Calculated properties

Crystal; Space group; Case; Functional; Result; lab value
AsTeSe; C2/m; -; rev-vdW-DF2; formation energy -0.03 eV/atom; -
half-Heusler SnPdTi; -; -; DFT-HSE06; formation energy -0.68 eV/atom; -
TcAl6Lu17O36; P1; (-111) surface; DFT-r2SCAN; surface energy 1.69 J/m2; -
Ta6CN2; P-31m; neutral v_{N}, under nitrogen-rich conditions; DFT-r2SCAN; formation energy 3.72 eV; -
Co2O5P; I4_1/amd; -; DFT-r2SCAN; "density 4.43 g/cm³; energy above competing phases 27 meV/atom; cohesive energy 5.13 eV/atom; states at Fermi level 0.15 per eV per atom"; -
Lu2Na2B2TeO10; P2_1/c; -; r²SCAN+rVV10; formation energy -2.68 eV/atom; -
CsNi2As2; C2/m; -; r²SCAN+rVV10; bulk modulus 46 GPa; -
Sc2Y3Sb3; P6_3/mcm; -; DFT-r2SCAN; "largest atomic moment 0.43 μB; magnetisation 0.09 T; size of the spin polarisation at Fermi level 0.00 %; lead of parallel spins over the best other order 4 meV per magnetic atom"; -
Al4Mo; Cm; -; r²SCAN, from the elastic constants; "longitudinal sound speed of a polycrystal 7.28 km/s; shear sound speed of a polycrystal 4.34 km/s; Debye temperature from the elastic constants 567 K"; -
Pd3Ca2; Immm; -; DFT-r2SCAN; "shear modulus 28 GPa; Young's modulus 74 GPa"; -
SrIn2P2; P63/mmc; -; r²SCAN+rVV10; "density 4.83 g/cm³; energy above competing phases -72 meV/atom; cohesive energy 3.65 eV/atom"; -
Zn4MgO5; Cmc2_1; -; DFT-HSE06; calculated least direct gap 2.95 eV; Zn0.8Mg0.2O (alloy, Fm-3m): smallest direct gap 4.73 eV (film, abstract says band gap)